At the r2SCAN+rVV10 level, Ag₃Al₅S₉ [P2₁] shows a V/N of 21 A^3/atom.
Experiment gives Be3N2 (Ia-3) a formation enthalpy of -134.5 kcal/mol, or -1.166 eV/atom (298 K). According to r²SCAN, Be₃N₂ [Pn-3m] (no spin) has a formation energy of -0.9 eV per atom.
According to the study of adsorption in HSE06+D4 (starting from r2SCAN's structures), the (0001) surface of Ni2Cu4Zn5Ga2 [R-3m] has an E_ads(H) from HSE06+D4 of -0.43 eV, a CO adsorption energy (HSE06+D4) of -1.49 eV and a HSE06+D4 adsorption energy difference ΔE_H* − ΔE_CO* of 1.07 eV.
At the r²SCAN level, PrRu2Si2 [P4/nmm] shows a formation energy of -0.8 eV per atom.
According to r²SCAN, LuNi [Cmcm] has a bulk modulus K of 93 GPa.
According to r2SCAN+rVV10, chalcopyrite ZnSiN₂(100) has a surface energy γ of 3.0 J/m^2.
According to r²SCAN, Na₁₅MgRh₈F₄₈ [P312] (remark: the magnetic order is undecided) has a net spin moment of 0.1 μB/atom.
At the PBEsol level, Ru₅ZnAl₇ [I4mm] shows a formation energy of -0.6 eV per atom.
According to r²SCAN, LaPd₅(30-31) [P6/mmm] has a surface energy γ of 1.4 J/m^2.
According to r2SCAN+rVV10, NaCa(BF4)(SO4) [I-4m2] has a V/N of 12 A^3/atom.
According to r²SCAN, YN [P63/mmc] has a G of 55 GPa and a Young's modulus E of 146 GPa.
According to r2SCAN+rVV10, HfOSe [P213] has a ρ_calc of 9.38 g/cc and a cohesion energy of 6.74 eV per atom.
According to r2SCAN+rVV10, CsK3Sn2Cl8 [P1] has a formation energy of -1.9 eV per atom.
According to r2SCAN+U, MgMoO₃ [P-1] has a G of 72 GPa and a Young's modulus E of 188 GPa.
At the r2SCAN+D4 level, BiCdO₂Br [P2₁/m] shows a ρ_calc of 7.23 g/cc.
According to a hybrid's calculation of manganese's light (HSE06 ΔSCF on r2SCAN+U's structure, scaled to measurement), MgZrF₆ [P312] has an Eem(Mn²⁺) of 2.19 eV.
At the r²SCAN level, Y5Ge4Te [Pmmn] shows a ρ_calc of 5.95 g/cc, a formation energy ΔEcp relative to the most competing phases of 61 meV/atom, a cohesion energy of 4.93 eV per atom and an electronic DOS g(EF) of 0.47 per eV per atom.
According to r²SCAN, AuBe5-type ZrCu₅ has a V/N of 13 A^3/atom.
According to r²SCAN, the (10-11) surface of Ga4Al12GeAs15 [R3m] (remark: on the Al4GeAs3 side of (10−11), with the saddle 0.47 eV below the gas) has a ΔE‡_diss from NH₃(g) (r²SCAN) of 0.00 eV.
At the r²SCAN level, CaHgMo₂O₈(101) [I-4] shows a surface energy γ of 0.6 J/m^2.
At the r2SCAN+rVV10 level, Pb3Ti2SnO12 [P-1] shows a net spin moment of 0.0 μB/atom.
At the r2SCAN+rVV10 level, Co₂₀TaSe₄₂ [P-3] shows a formation energy of -0.3 eV per atom.
At the r2SCAN+U level, CaMn₂O₄ [Fdd2] shows a calculated energy band gap of 2.3 eV.
According to r²SCAN, Pd₂PtCu₄ [R-3m] has a formation energy of -0.1 eV per atom.